Simulation summary

Sr4AlSi7 in R3 by r2SCAN, from the Fermi surface => ⟨ħω_p⟩ 1.97 eV
tetragonal MgAl in P4/mmm by r2SCAN => volume 18.8 Å³/atom
monoclinic LiCdAsS3 in Cc by r2SCAN => calculated Eg^dir 2.60 eV
tetragonal K3TlF4 in I4/mmm by r2SCAN with spin-orbit coupling => r2SCAN spin splitting at the valence band maximum 0.000 meV, r2SCAN Rashba coefficient αR at the valence band maximum 0.00 eV Å, CBM spin splitting (r2SCAN) 0.000 meV, CBM Rashba splitting parameter calculated with r²SCAN 0.00 eV Å, r2SCAN VBM valley splitting 0.000 meV
tetragonal InS (indium monosulfide) in I4/mmm by HSE06 => calculated band gap Eg 0.62 eV; vs experiment: InS (orthorhombic, Pnnm): band gap = 1.9 eV
Zr2CuAl in Fm-3m by PBE => ΔHf -0.27 eV atom⁻¹
Ag3PSe4 in Pmn21 by r2SCAN => volume 24.4 Å³/atom
orthorhombic BeGeN2 in Pmc2_1 by r2SCAN => hole effective mass in the heaviest direction 1.98 m0, energy separation between the highest and second-highest valence bands at the VBM k-point 0.11 eV, closest approach in energy of the next band to the lowest conduction band in the vicinity of the CBM 1.22 eV, minimum VB1–VB2 splitting over states near the VBM 0.04 eV
D022 titanium trialuminide by PBEsol, fully quasi-harmonic => full-QHA αV/3 at 300 K (PBEsol) 11.5 ppm/K; vs experiment: linear thermal expansion coefficient = 10.65 10⁻⁶/K (293 to 1143 K)
rhombohedral Na3Ag3P2 in R-3m by r2SCAN+rVV10 => volume 21.8 Å³/atom
trigonal YSbSiO6 in P312 by r2SCAN => magnetic moment 0.00 μB per atom
Cs2KLuF6 in Fm-3m by r2SCAN => electronic dielectric constant 2.19
cubic Fe3Pd in Fm-3m by r2SCAN => maximum on-site magnetic moment 3.17 μB, volume magnetization μ0M 2.08 T, magnitude of the spin polarisation of the Fermi-level density of states 57 %, magnetic energy difference ΔE = E_other − EFM (lowest-energy other order) 129 meV per magnetic atom
orthorhombic Rb2AgNbSe4 in Fddd by r2SCAN+rVV10 => volume 31.6 Å³/atom; vs experiment: volume = 32.20 Å³/atom (diffraction)
hexagonal YPdSn in P6_3mc by r2SCAN => ΔHf -0.95 eV atom⁻¹
monoclinic Zn3Se6O13 in C2/c by r2SCAN => volume 14.8 Å³/atom
δ-bismuth triborate by r2SCAN => ΔHf -2.31 eV atom⁻¹
hexagonal Zr3Mo3BP2 in P-62m by r2SCAN, from the Fermi surface => ⟨ħω_p⟩ 2.56 eV
trigonal PdTe3Se2 in P-3m1 by r2SCAN+rVV10 => theoretical density 7.17 g/cm^3, decomposition energy (negative if stable) 114 meV per atom, E_coh 2.96 eV atom⁻¹, electronic DOS g(EF) 0.43 per eV per atom
Pd3H4 in Pm-3m by r2SCAN => volume 8.8 Å³/atom
Cu2Al2Se3S in C2 by r2SCAN => theoretical density 4.50 g/cm^3, decomposition energy (negative if stable) 4 meV per atom, E_coh 3.99 eV atom⁻¹
CdCN2 in R-3m by r2SCAN, of the electrons alone, at long wavelengths => refr. index 2.035, n_max − n_min 0.647
KVBr6 in C2/c by r2SCAN => magnetic moment 0.00 μB per atom
orthorhombic Li4Zn5Si3 in Pmm2 by r2SCAN+rVV10 => ΔHf -0.10 eV atom⁻¹